Simulation summary

We ran r2SCAN on Ag₃Pd₂Ni₃ [C2] and found that its net magnetization is 0.29 μB/atom. We ran r2SCAN+rVV10 on the (11-20) surface of MnNiF6 [R-3] (7.4 Å film) and found that its net magnetization is 0.65 μB/atom. In experiments on CrCl3 (R-3), the saturation moment per atom is 0.72 μB (in a saturating field, magnetometry). We ran mBEEF on rhombohedral CrCl₃ [R-3] and found that its net magnetization is 0.75 μB/atom. We ran r2SCAN on VPd5Cu4 [P4/mmm] and found that its net magnetization is 0.19 μB/atom. We ran HSE06 on a (10-11)-cut slab of Ni₂PtCo₂ (slab thickness of about 9 Å, indexed in the ordered cell, Co atoms nearest the surface replaced with Fe) and found that its net magnetization is 1.33 μB/atom. We ran r2SCAN on the MnScSi(100) surface [P4/nmm] (9.4 Å thick) and found that its net magnetization is 0.98 μB/atom. When Au₂SmSi₂ [I4/mmm] is calculated with SCAN+rVV10, the net magnetization is 1.13 μB/atom. We ran PBEsol+SOC on Ni₂PtRh [P4mm] and found that its net magnetization is 0.35 μB/atom. When ZrTiI5Br [Cm] is calculated with PBEsol+SOC (remark: doubtful: the k-mesh, or the interpolation on it, may be too coarse), the net magnetization is 0.10 μB/atom. We ran r2SCAN on the InFeZr₂(110) surface [P4/mmm] (4.4 Å thick) (remark: doubtful) and found that its net magnetization is 0.15 μB/atom. When IrBa [R-3m] is calculated with r2SCAN, the net magnetization is 0.08 μB/atom. When the (110) surface of CsUAuSe3 [Cmcm] (12.0 Å film) is calculated with r2SCAN, the net magnetization is 0.33 μB/atom. We ran PBEsol on an atomically thin sheet of CrTa₂S₆ [C2/m] (1L) and found that its net magnetization is 0.28 μB/atom. We ran r2SCAN on MgCd2CuO4 [Cmmm] and found that its net magnetization is 0.12 μB/atom. When a (100)-cut slab of Ni₅Pt₂Fe₂ (slab thickness of about 12 Å, indexed in the ordered cell, Ni atoms nearest the surface replaced with Mn) is calculated with r2SCAN, the net magnetization is 1.83 μB/atom. When the CuPt₂Co(11-20) surface [R-3m] (13.4 Å thick) is calculated with r2SCAN, the net magnetization is 0.65 μB/atom. When the (110) surface of TaNbMoMn [P4mm] (6.6 Å film) is calculated with r2SCAN+rVV10 (remark: doubtful: the cells may be in different spin or electronic states, so their differences needn't come from the stated change), the net magnetization is 0.56 μB/atom. When GdTiO3 (Pnma) is measured, the saturation moment per atom is 1.2 μB (single crystal, magnetometry). When GdTiO3 [Pnma] is calculated with OFR2 (remark: doubtful), the net magnetization is 1.20 μB/atom. When a (110)-cut slab of NiPtFe₄ (thickness ≈ 8 Å, indices referred to the ordered cell) is calculated with HSE06, the net magnetization is 2.29 μB/atom. We ran HISS on the (11-20) surface of RbCrSe2 [R-3m] (3.8 Å film) and found that its net magnetization is 0.75 μB/atom. We ran HSE06 on the (100) surface of FePt3Ga [C2/c] (4.4 Å film) and found that its net magnetization is 0.83 μB/atom. When SnNi₅ [Cmmm] is calculated with BEEF-vdW (remark: doubtful), the net magnetization is 0.04 μB/atom. We ran HSE06 on a (001) film of RaCrS2 (about 9 Å thick (on the ordered crystal's own axes)) and found that its net magnetization is 1.00 μB/atom. We ran r2SCAN on the AlPdCoSc(110) surface [F-43m] (4.3 Å thick) and found that its net magnetization is 0.13 μB/atom.